formula; symmetry; case; functional; volume [Å³/atom]; experiment
Al4CuNi5; P4/mmm, tetragonal; -; DFT-PBEsol; 11.5; -
AlWO4; P2_1/c, monoclinic; -; DFT-PBEsol; 10.1; AlWO4 (C2/m): volume = 9.78 Å³/atom (diffraction)
Ge2Bi2Te5; Cm, monoclinic; -; MACE-MPA-0 (machine-learned potential); 33.7; -
Sc4Zr2Al2SiC; I4/mmm; -3.6% uniaxial strain along [100]; DFT-PBEsol; 20.2; -